| crystal | symmetry | system | expt. | theory | result |
|---|---|---|---|---|---|
| HfMo₄C₅ | No. 194 | - | - | r2SCAN | volume per atom 10.7 Å³/atom |
| Hf₂Mn₂CoGa | No. 12 | - | - | r2SCAN | computed band gap E_g 0.00 eV |
| C₃₆N₂S₅ | No. 5 | - | - | HSE06 | computed E_g^dir 0.37 eV |
| Ti₆Sn₅ | No. 194 | - | volume 19.04 Å³/atom (diffraction) | r2SCAN | volume per atom 19.3 Å³/atom |
| NbFeBe4 | F-43m | (211) surface | - | r2SCAN | surface formation energy 2.60 J m⁻² |
| AgSi₃As₅ | No. 20 | - | - | r²SCAN+rVV10 | magnetic moment 0.00 μB per atom |
| MoMn₂C | No. 63 | double counting: fixed, bands: pbesol, kelvin: 600 | - | PBEsol+DMFT at 600 K with a fixed double counting, paramagnetic | paramagnetic DMFT band gap 0.0 eV; m*/m_band (DMFT) 1.53; DMFT electronic specific heat coefficient per formula unit 15.6 mJ/(mol K²); largest dynamically screened local magnetic moment along a single axis in the paramagnetic phase (DMFT) 0.49 Bohr magnetons; maximum root-mean-square z component of the instantaneous local moment in DMFT 2.02 Bohr magnetons |
| GaGe14As | F-43m | - | - | r2SCAN | enthalpy of formation 0.00 eV atom⁻¹ |
| V₂Mn₃Al | No. 164 | no spin | - | r2SCAN | ρ_calc 6.95 g/cm3; atomization energy per atom 3.89 eV atom⁻¹; DOS at the Fermi level 1.046 per eV per atom |
| La₂Re₃O₉ | No. 74 | - | - | HSE06 | computed band gap E_g 2.29 eV |
| V₂Au₃P₃ | No. 166 | - | - | r²SCAN+rVV10 | magnetic moment 0.00 μB per atom |
| Ag₃Cu₄O₈ | No. 2 | - | - | r2SCAN | shear modulus of elasticity 18 GPa; modulus of elasticity 49 GPa |
| La6Ni23 | Fm-3m | - | - | r2SCAN | ρ_calc 8.49 g/cm3; formation energy with respect to competing phases 87 meV/atom; atomization energy per atom 4.67 eV atom⁻¹; DOS at the Fermi level 0.73 per eV per atom |
| SnNb2O5 | P2/c | - | - | r²SCAN+rVV10 | enthalpy of formation -2.50 eV atom⁻¹ |
| Cs₂HgTe | No. 225 | - | - | AFQMC on the volume (with the RPA's size correction) | volume from auxiliary-field quantum Monte Carlo 43.89 Å³/atom; AFQMC volume correction 1.2 %; bulk modulus K calculated with AFQMC 14 GPa |
| Ga₂MoO₆ | No. 60 | - | - | r2SCAN | computed band gap E_g 1.71 eV |